gray As in R-3m / revTPSS / G_iso 33.5 GPa / polycrystalline elastic modulus E 81.0 GPa / Poisson's ratio (polycrystalline average) 0.209 / C11 133 GPa / C12 43.5 GPa / C13 28.4 GPa [measured: Young's modulus 39 GPa, C11 123.6 GPa (α-As), C12 30.3 GPa (single crystal, ultrasonic pulse echo), C13 62.3 GPa (α-As)]
rock-salt KCl in Fm-3m / PBE0 / G_iso 9.74 GPa / polycrystalline elastic modulus E 24.6 GPa / Poisson's ratio (polycrystalline average) 0.261 / C11 38.9 GPa / C12 6.3 GPa / C13 6.3 GPa [measured: shear modulus 10.5 GPa (treated as isotropic solid), Young's modulus 25 GPa (cubic, polycrystal, 293 K), Poisson's ratio 0.273 (rock salt, single crystal, 298 K, Hill average of single-crystal elastic constants, ultrasonic pulse), C11 39.8 GPa (rock-salt, single crystal, 293 K), C12 6.98 GPa (B1, single crystal, 298 K, adiabatic)]
rock-salt KBr in Fm-3m / HSE06+D3 / G_iso 9.21 GPa / polycrystalline elastic modulus E 23.6 GPa / Poisson's ratio (polycrystalline average) 0.282 / C11 46.6 GPa / C12 3.8 GPa / C13 3.8 GPa [measured: shear modulus 7.94 GPa (rock salt, 293 K, Hill average of single-crystal constants, resonance), Young's modulus 27.4 GPa, Poisson's ratio 0.3 (rocksalt), C11 34.2 GPa (293 K), C12 5.8 GPa (cubic, single crystal, 298 K)]
antiferroelectric KCN / LAK / G_iso 7.00 GPa / polycrystalline elastic modulus E 18.8 GPa / Poisson's ratio (polycrystalline average) 0.345
bcc Mo / BEEF-vdW / G_iso 119 GPa / polycrystalline elastic modulus E 310 GPa / Poisson's ratio (polycrystalline average) 0.299 / C11 456 GPa / C12 157 GPa / C13 157 GPa [measured: shear modulus 117 GPa (297 K), Young's modulus 324 GPa (wire), Poisson's ratio 0.293 (bcc), C11 463.7 GPa (single crystal, 273 K), C12 176 GPa (single crystal, 293 K, ultrasonic)]
Co₃Al₂Si₃O₁₂ garnet / r2SCAN / G_iso 94.4 GPa / polycrystalline elastic modulus E 242 GPa / Poisson's ratio (polycrystalline average) 0.285 / C11 318 GPa / C12 122 GPa / C13 122 GPa
cubic NaClO₃ in P2₁3, #198 / AM05 / G_iso 12.1 GPa / polycrystalline elastic modulus E 30.3 GPa / Poisson's ratio (polycrystalline average) 0.256 / C11 39.8 GPa / C12 11.2 GPa / C13 11.2 GPa [measured: shear modulus 13.56 GPa (cubic, 298 K, Hill average of single-crystal constants, resonance), Poisson's ratio 0.277 (cubic, 298 K, Hill average of single-crystal constants, resonance), C11 49.2 GPa (cubic, single crystal, 298 K), C12 14.2 GPa (cubic, single crystal, 298 K)]
cubic PtAs₂ in Pa-3, #205 / MS2 / G_iso 100 GPa / polycrystalline elastic modulus E 248 GPa / Poisson's ratio (polycrystalline average) 0.237 / C11 339 GPa / C12 66.4 GPa / C13 66.4 GPa
pyrite-type RuO₂ / r²SCAN+D4 / G_iso 162 GPa / polycrystalline elastic modulus E 404 GPa / Poisson's ratio (polycrystalline average) 0.248 / C11 454 GPa / C12 174 GPa / C13 174 GPa
chalcopyrite ZnGeAs2 in I-42d / OFR2 / G_iso 42.3 GPa / polycrystalline elastic modulus E 105 GPa / Poisson's ratio (polycrystalline average) 0.241 / C11 107 GPa / C12 49.6 GPa / C13 47.9 GPa
dhcp La / BLYP / G_iso 13.6 GPa / polycrystalline elastic modulus E 34.5 GPa / Poisson's ratio (polycrystalline average) 0.271 / C11 44.3 GPa / C12 17.3 GPa / C13 14.2 GPa [measured: shear modulus 14.91 GPa (A3 (hexagonal)), Young's modulus 38 GPa (dhcp), Poisson's ratio 0.288 (derived from other measured elastic data)]
huntite-type GdFe₃(BO₃)₄ / r²SCAN+D4 / G_iso 56.9 GPa / polycrystalline elastic modulus E 155 GPa / Poisson's ratio (polycrystalline average) 0.359 / C11 336 GPa / C12 193 GPa / C13 113 GPa
B2 YMg in Pm-3m, #221 / revPBE / G_iso 21.2 GPa / polycrystalline elastic modulus E 54.1 GPa / Poisson's ratio (polycrystalline average) 0.277 / C11 52.1 GPa / C12 34.5 GPa / C13 34.5 GPa [measured: shear modulus 26.8 GPa (Voigt average from measured stiffnesses), C11 53.3 GPa, C12 36.4 GPa]
body-centered cubic Ba / HSEsol / G_iso 5.94 GPa / polycrystalline elastic modulus E 14.6 GPa / Poisson's ratio (polycrystalline average) 0.226 / C11 12.1 GPa / C12 7.2 GPa / C13 7.2 GPa [measured: shear modulus 4.86 GPa (bcc, 298 K, annealed), Young's modulus 12.4 GPa (BCC, 298 K), Poisson's ratio 0.28 (bcc), C11 12.6 GPa (single crystal), C12 8 GPa (single crystal)]
antifluorite Mg₂Si / revPBE / G_iso 44.3 GPa / polycrystalline elastic modulus E 104 GPa / Poisson's ratio (polycrystalline average) 0.168 / C11 113 GPa / C12 21.3 GPa / C13 21.3 GPa [measured: shear modulus 47.6 GPa (single crystal, isotropic average of measured single-crystal elastic constants), Young's modulus 120 GPa (antifluorite), Poisson's ratio 0.18, C11 121 GPa, C12 22 GPa]
hexagonal ReB₂ / B3LYP / G_iso 276 GPa / polycrystalline elastic modulus E 652 GPa / Poisson's ratio (polycrystalline average) 0.181 / C11 653 GPa / C12 154 GPa / C13 117 GPa [measured: shear modulus 273 GPa (hexagonal ReB2 type, 295 K, resonant ultrasound spectroscopy), Young's modulus 661 GPa (hexagonal ReB2 type, 295 K, resonant ultrasound spectroscopy), Poisson's ratio 0.163 (polycrystal, 300 K, resonant ultrasound spectroscopy), C11 674 GPa (hexagonal ReB2 type, 295 K, resonant ultrasound spectroscopy), C12 192 GPa (hexagonal ReB2 type, 295 K, resonant ultrasound spectroscopy), C13 185 GPa (295 K, resonant ultrasound spectroscopy)]